{"formula": "c-BP", "case": "-3% isotropic strain within the (110) plane", "xc": "PBEsol", "remark": "without LO-TO splitting", "highest Γ-point phonon frequency [cm-1]": 872, "lab value": "unstrained BP (zinc blende, F-43m): highest zone-centre phonon = 794 cm⁻¹ (300 K, Raman scattering)"}
{"formula": "Sn6Si3Ge", "sg": "R3m", "xc": "r2SCAN", "remark": "without LO-TO splitting", "highest Γ-point phonon frequency [cm-1]": 362}
{"formula": "AgAuBr2Cl2", "sg": "P-1", "case": "-4.5% isotropic strain within the (001) plane", "xc": "PET-MAD-S 1.6+D3(BJ) (machine-learned potential)", "remark": "without LO-TO splitting", "highest Γ-point phonon frequency [cm-1]": 338}
{"formula": "Sc2Rh6B", "sg": "Fm-3m", "xc": "HSE06", "remark": "without LO-TO splitting", "highest Γ-point phonon frequency [cm-1]": 614}
{"formula": "LaScO3", "sg": "R-3", "xc": "PBEsol", "remark": "without LO-TO splitting", "highest Γ-point phonon frequency [cm-1]": 586}
{"formula": "YAgS2", "sg": "Pmm2", "xc": "PBEsol", "remark": "without LO-TO splitting", "highest Γ-point phonon frequency [cm-1]": 301}
{"formula": "Sc3ZnN", "sg": "Pm-3m", "xc": "PBEsol", "remark": "without LO-TO splitting", "highest Γ-point phonon frequency [cm-1]": 478}
{"formula": "Sr2LaFeO6", "sg": "Fm-3m", "xc": "PBEsol", "remark": "not the ground state; without LO-TO splitting", "highest Γ-point phonon frequency [cm-1]": 758}
{"formula": "Rb2CdF4", "sg": "I4/mmm", "case": "+1.6% isotropic strain within the (001) plane", "xc": "PBEsol", "remark": "without LO-TO splitting", "highest Γ-point phonon frequency [cm-1]": 368}
{"formula": "Ta5V", "sg": "Cmmm", "xc": "HISS", "remark": "without LO-TO splitting", "highest Γ-point phonon frequency [cm-1]": 250}
{"formula": "Mg6SeTe5", "sg": "R3", "case": "+2% isotropic strain within the (10-10) plane", "xc": "PBEsol", "remark": "without LO-TO splitting", "highest Γ-point phonon frequency [cm-1]": 269}
{"formula": "SrAlGaPo4", "sg": "I222", "xc": "HSE06", "remark": "without LO-TO splitting", "highest Γ-point phonon frequency [cm-1]": 293}
{"formula": "WMoTe4", "sg": "R3m", "xc": "rVV10", "remark": "without LO-TO splitting", "highest Γ-point phonon frequency [cm-1]": 271}
{"formula": "stannite-type Cu2CdSiTe4", "case": "biaxially strained by +3% in the (110) plane, cell otherwise fixed", "xc": "r2SCAN", "remark": "without LO-TO splitting", "highest Γ-point phonon frequency [cm-1]": 326}
{"formula": "Ca4N2HBr", "sg": "R-3m", "xc": "r2SCAN", "remark": "without LO-TO splitting", "highest Γ-point phonon frequency [cm-1]": 822}
{"formula": "BaSi", "sg": "Cmcm", "xc": "HISS", "remark": "without LO-TO splitting", "highest Γ-point phonon frequency [cm-1]": 348}